compound; symmetry; case; functional; remark; top optical phonon [cm-1]; lab value
cubic AgTeF₆; Fm-3m, no. 225; +1.6% biaxial strain in the (111) plane; HISS; without LO-TO splitting; 531; -
BaCo2Si2; I4/mmm; -; HSE; without LO-TO splitting; 414; -
monoclinic FePtNi₁₀; C2/m, no. 12; -2.4% uniaxial strain along [010], other dimensions held; GGA-PBEsol; without LO-TO splitting; 317; -
monoclinic SnTiO₃; P2₁/m, no. 11; -2.4% biaxial strain in the (010) plane; rVV10; without LO-TO splitting; 758; unstrained SnTiO3 (R-3): highest zone-centre phonon 706 cm⁻¹ (powder, 300 K, Raman)
rhombohedral InAl₃As₂Sb₂; R3m, no. 160; -; r²SCAN; without LO-TO splitting; 363; -
hexagonal PbTe; P6₃/mmc, no. 194; -; SevenNet-l3i5 (machine-learned potential); without LO-TO splitting; 97; PbTe (Fm-3m): highest zone-centre phonon 31.69 cm⁻¹ (300 K, zone-centre TO phonon)
tetragonal MoNi; P4/nmm, no. 129; -; AM05; without LO-TO splitting; 235; -
monoclinic SnCl₂; C2/m, no. 12; -1.2% biaxial strain in the (100) plane; r2SCAN+rVV10; without LO-TO splitting; 242; -